Simulation summary

Pt3 S1 Se5 (Cm), antimony incorporated on the selenium sublattice (site 5 of 5), 1 in 15 | DFT-LDA (remark: doubtful: it includes the strain energy of another functional's geometry) | ΔE$_{sub}$ -0.18 eV
ZrRu2 (P63/mmc), (10-10) surface, 8.9 Å film | GGA-PBE | calculated E$_{gap}$ 0.00 eV [experiment: bulk ZrRu2 (C14, P63/mmc): band gap = 0 eV (a metal, no gap)]
Ag3Cu3Sn2 (Pm), neutral Ag vacancy (site 2 of 3), 32-atom cell, from the pure elements | GGA-PBE (remark: doubtful: it includes the strain energy of another functional's geometry) | formation energy -0.11 eV
Al1 As1 | DFT-LDA | volume 22.4 Å³/atom [experiment: volume = 22.67 Å³/atom (diffraction)]
Al2 Cd1 O2 S2 (Imma) | MACE-MPA-0 (machine-learned potential) (remark: doubtful: the cell and its end members may not have kept one structure) | ΔE$_{mix}$ vs. Fd$\bar{3}$m CdAl$_2$O$_4$ and Fd$\bar{3}$m CdAl$_2$S$_4$ 157.5 meV per atom
Ag2 Ga2 Sr1 Zr1 (Imm2) | r²SCAN (remark: doubtful: it includes the strain energy of another functional's geometry) | ΔE$_f$ -0.29 eV per atom
alpha-cristobalite SiO$_2$, boron incorporated on the silicon sublattice, 1 in 8 | DFT-LDA | M$_{tot}$ per cell 1 μ_B | maximum local spin moment 0.187 μ_B
Ba6 Bi1 N2 Sb1 (P$\bar{6}$m2) | vdW-DF-C09 | conduction-band effective mass 0.26 mₑ
O4 Si1 Sn1 (P$\bar{4}$2$_1$m) | GGA-PBE | calculated E$_{gap}$ 1.73 eV
HfSe2, sheet | GGA-PBEsol | calculated max. energy gap near E$_F$ 0.419 eV | calculated electronic gap between occupied and empty levels 0.419 eV
Mg1 O3 Ti1 (P4mm) | GGA-PBEsol | a 3.687 Å | mass density 3.264 g/cm3 | average nearest-neighbor distance 1.877 Å | average distance d$_{avg}$ from Mg to the 8 nearest atoms 2.475 Å [experiment: Mg1 O3 Ti1 (hexagonal, R-3): density = 3.85 g/cm³ (298 K)]
In3PAsSb (Imm2) | SevenNet-0 (machine-learned potential) | G$_H$ 14.84 GPa | Hill Young's modulus E$_H$ 39.88 GPa | polycrystalline Poisson's ratio ν (Hill average) 0.344 | Vickers hardness predicted by an empirical model 2.241 GPa | longitudinal sound velocity v$_l$ (polycrystalline) 3.470 km s⁻¹ | transverse sound velocity v$_t$ of the polycrystalline aggregate 1.693 km s⁻¹
Al3 As1 In1 N3 (P3m1), neutral arsenic on the nitrogen site (next to 1 Al), under +3% of biaxial strain in the (0001) plane (on the ordered crystal's own axes), 32-atom cell, from the pure elements | GGA-PBE (remark: doubtful: it includes the strain energy of another functional's geometry) | formation energy 3.06 eV
CuAl2-type CrSb2 (I4/mcm), (101) surface, 4.3 Å film | GGA-PBE (remark: doubtful) | N(E) within ~0.2 eV of E$_F$ 0.634 states/eV per atom | spin polarization near E$_F$ 35.55 %
As6 Ga5 In1 (P1), neutral arsenic-site vacancy (site 4 of 6), 24-atom cell, from the pure elements | GGA-PBE (remark: doubtful: it includes the strain energy of another functional's geometry) | formation energy 2.70 eV
ZrGeO4 (I41/a), Ga substituting for Ge, 1 in 4 | LAK | M$_{tot}$ per cell 1 μ_B | maximum local spin moment 0.112 μ_B
Y3ScIn4Al4N12 (P3m1), neutral N vacancy (site 1 of 6), 24-atom cell, from the pure elements | PET-OMat-S (machine-learned potential) | formation energy 3.72 eV
Bi1 Li2 Nb1 O6 (R$\bar{3}$), (11$\bar{2}$0) slab, 5.2 Å film | r²SCAN | ionisation energy 7.05 eV
SnGeO4 (P21/c) | PBE+D3(BJ) | calculated E$_{gap}$ 1.00 eV
Se2 Ta1 (P6$_3$/mmc), two-dimensional structure, 1 layer | optB88-vdW | cleaving energy 0.41 J/m^2
C1 Si9 (R3m), neutral silicon-site vacancy (site 8 of 9), 40-atom cell | DFT-LDA | N(E) within ~0.4 eV of E$_F$ 0.167 states/eV per atom
C3 N1 Nb2 Ti2 (I4/mmm) | PET-MAD-S 1.6 (machine-learned potential) | G$_H$ 179.2 GPa | Hill Young's modulus E$_H$ 435.7 GPa | maximum phonon frequency at Γ (simulation cell) 680.9 cm-1 | ΔE$_{mix}$ vs. P4/mmm TiNbN$_2$ and P4/mmm TiNbC$_2$ -35.15 meV per atom | polycrystalline Poisson's ratio ν (Hill average) 0.215 | longitudinal sound velocity v$_l$ (polycrystalline) 8.745 km s⁻¹
C2 Ti1 V1 (R$\bar{3}$m), (10$\bar{1}$0) slab, 3.5 Å film | r²SCAN | calculated E$_{gap}$ 0.00 eV
Ge1 S1 Sb2 Te3 (R3m), two-dimensional structure, 1 layer | r2SCAN+rVV10 | ΔE$_f$ -0.11 eV per atom
Ge2 Hf1 O8 Zr1 (I$\bar{4}$) | SevenNet-0 (machine-learned potential) | ΔE$_f$ -2.59 eV per atom
Al1 N1, neutral aluminum-site vacancy, 36-atom cell, N-rich | DFT-LDA (remark: doubtful: it includes the strain energy of another functional's geometry) | formation energy 6.22 eV
Mg2PCl (P3m1) | HSE06@PBE | calculated E$_{gap}$ 2.56 eV
C4 N4 Ta1 V3 Zr4 (P3m1) | SevenNet-l3i5 (machine-learned potential) | second-order elastic constant C$_{44}$ 59.32 GPa | maximum phonon frequency at Γ (simulation cell) 686.2 cm-1 | ΔE$_{mix}$ vs. P3m1 TaZrCN and P3m1 VZrCN 2.226 meV per atom
Mo1 N1 Ti1 (I4$_1$md), (1 1 0) slab, 7.4 Å film | GGA-PBEsol | surface energy γ 2.99 J/m^2
C1 Hf1 N1 Zr1 (R3m), neutral nitrogen on the carbon site, under +2% of biaxial strain in the (0001) plane, 28-atom cell | GGA-PBE | N(E) within ~0.4 eV of E$_F$ 0.256 states/eV per atom
Cd1 Hg1 Se1 Te1 (R3m), (11$\bar{2}$0) slab, 8.9 Å film | GGA-PBEsol | surface energy γ 0.20 J/m^2
C1 Mg1 S1 Sn1 (R3m), (11$\bar{2}$0) slab, 5.7 Å film | GGA-PBEsol | E$_{vac}$ − E$_{CBM}$ 3.43 eV